At the RPA@r²SCAN level, CaRuCu2 (space group R3m) shows a ΔE_f of 0.2 eV/atom. At the PBEsol level, Mg2NY (space group R-3m, rhombohedral) shows a theoretical bandgap energy of 0.0 eV. At the PBEsol+DMFT level, Co4FeMn (space group P6/mmm, hexagonal) (uniaxial [0001] strain of +1.2%) shows a max. long-lived d moment (PM state) of 1.837 Bohr magnetons, a largest instantaneous d-electron local moment of 2.734 Bohr magnetons and a QP mass enhancement of 2.185. At the PBEsol level, CoSi2Zr2 (space group C2/m, monoclinic) (uniaxial [100] strain of -3%) shows a lowest Γ-point phonon frequency excluding acoustic modes (imaginary reported as negative) of 100.8 cm-1. According to r2SCAN, Ga4AlBN2As4 (space group Cm) has a mean bond length at the Al site for 4-fold coordination of 2.371 Å and a mean bond length at the B site for 4-fold coordination of 2.126 Å. At the r2SCAN level, AlB3P2As2 (space group P3m1) (remark: without LO-TO splitting) shows a top zone-centre optical mode of 744 cm-1. At the r2SCAN level, Al3Fe2 (space group P-3m1, trigonal) (lattice fixed to that of Fe2Ga3) (remark: without LO-TO splitting) shows a top zone-centre optical mode of 401 cm-1. According to optB88-vdW, ZrHf2S2Se4 (space group P-3m1) has an elastic stiffness constant C33 of 38.75 GPa, an elastic stiffness constant C44 of 10.62 GPa and a Hill-averaged Poisson ratio of 0.231. According to r2SCAN, Ag3NaSe4Zr (space group P-43m, cubic) ((111)-plane biaxial strain: +1%) has an a-axis length of 6.329 Å, a density ρ of 4.938 g/cm^3, a mean NN distance of 2.641 Å, a d_min(Se–first shell) of 2.560 Å, a distance from selenium to the furthest atom in its first coordination sphere of 2.925 Å and a strain component in the direction normal to (111) of -1.319 %. At the rev-vdW-DF2 level, Al6CoIr2Ti3 (space group Cmmm, orthorhombic) (at 15 gigapascals) shows a N(E) within ~0.4 eV of E_F of 0.605 states/eV per atom. According to r2SCAN, orthorhombic BaSi2 (space group Pnma, orthorhombic) has an atomic volume of 30 Å^3/atom. As measured, it has a volume of 29.03 Å³/atom (diffraction). According to r²SCAN+rVV10, H6MnNa3 (space group R-3, rhombohedral) ((11-20)-plane biaxial strain: -2.4%) has a theoretical bandgap energy of 0.5 eV.